Computed values

The (101̄0) facet of LaAu₃ (#194) was studied in r2SCAN, where its surface formation energy equals 0.64 J/m². The (01-11) surface of Ir3Si2 (P-3m1) was studied in the study of adsorption in HSE06+D4 (starting from r2SCAN's structures), where its adsorption energy ΔE_H calculated with HSE06+D4 equals -0.68 eV, its HSE06-D4 adsorption energy of CO equals -2.28 eV and its E_ads(H) − E_ads(CO) (HSE06+D4) equals 1.59 eV. Within r2SCAN+rVV10, Pb5Bi2Se8 (P-3m1) is found to have a calculated density of 7.98 g/cc, a formation energy ΔEcp relative to the most competing phases of 4 meV/atom and a cohesive energy (E_coh) of 3.40 eV/atom. 2H-TaS₂ was studied in rev-vdW-DF2, where its net spin moment equals 0.00 μ_B/atom. Dy₃OsSi₃ (#12) was studied in r2SCAN, where its bulk modulus K equals 110 GPa. Within r2SCAN, the (102) facet of CuAg₅ (#123) is found to have a surface formation energy of 1.04 J/m². Within r2SCAN, TlSc₄S₃ (#194) is found to have a rigidity modulus of 51 GPa and a Young's modulus E of 129 GPa. Within r2SCAN, Ni₃Si₂O₅(OH)₄ (#157) is found to have a calculated density of 3.58 g/cc, a formation energy ΔEcp relative to the most competing phases of -12 meV/atom and a cohesive energy (E_coh) of 5.01 eV/atom. Within r2SCAN+rVV10, Cu2Ga2Te3Se (C2) is found to have a rigidity modulus of 29 GPa and a Young's modulus E of 75 GPa. GaAl₂As₃ (#9) was studied in r2SCAN+rVV10, where its V/N equals 22.6 Å³/atom. The (0001) facet of AlSiTe₃ (#162) was studied in r2SCAN, where its surface formation energy equals 0.03 J/m². Within r2SCAN, YAg6Si2 (P4/mmm) is found to have a net spin moment of 0.00 μ_B/atom. Within OFR2, Fe₅Co₃ (#229) is found to have a maximum local moment m_max of 2.80 μB, a spontaneous magnetization of 2.43 T, a magnitude of the spin polarisation of the Fermi-level density of states of 5 % and an energy of the lowest non-ferromagnetic order relative to the ferromagnetic state of 171 meV per magnetic atom. Within r2SCAN, the (201̄) facet of KTa₂Te₄ (#12) (slab: large) is found to have a DFT-r2SCAN adsorption energy of atomic oxygen of -0.177 eV. Within r2SCAN, the (010) facet of Mn₂Co₃Si (#65) is found to have a vacuum work function of 4.72 eV. Within HSE06, CaMo2O7 (P21) is found to have a ΔEf of -2.23 eV/atom. Within r2SCAN, Mg₂Rh₃As₃ (#71) is found to have a net spin moment of 0.00 μ_B/atom. Within RPBE, the (100) facet of PdSnSe₂ (#57) (slab: large) is found to have an energy of oxygen adsorption with the revised Perdew–Burke–Ernzerhof (RPBE) functional of 1.19 eV, a ΔE_CO* (RPBE) of -0.03 eV and a ΔE_O* − ΔE_CO* from RPBE of 1.22 eV. The (10-11) surface of CaAl2Si2 (P-3m1) was studied in r2SCAN, where its vacuum work function equals 3.66 eV. stishovite (SiO₂) (#136) was studied in B3LYP, where its calculated minimum direct band gap equals 7.80 eV and its calculated density equals 4.21 g/cc. Experiment gives it an optical gap of 8.75 eV (single crystal, 290 K, optical absorption threshold) and a density of 4.2874 g/cm³ (stishovite, tetragonal, X-ray). langasite-type La₃Ga₅ZrO₁₄ was studied in HSE06, where its calculated minimum direct band gap equals 5.64 eV and its calculated band-gap energy (incl. SOC) equals 5.57 eV. Within DD-RSH-CAM with spin-orbit coupling, TlAlSiO₄ (#14) is found to have a calculated bandgap of 6.03 eV. Within r2SCAN, Al4CO4 (Cmc21) is found to have a net spin moment of 0.00 μ_B/atom. Within r2SCAN, the point defect Mgᵢ in Sr₆Cu₃N₅ (#105) (remark: with one Cu atom pushed out of its site, with the framework broken) is found to have a binding energy of a single interstitial Mg atom of -1.95 eV.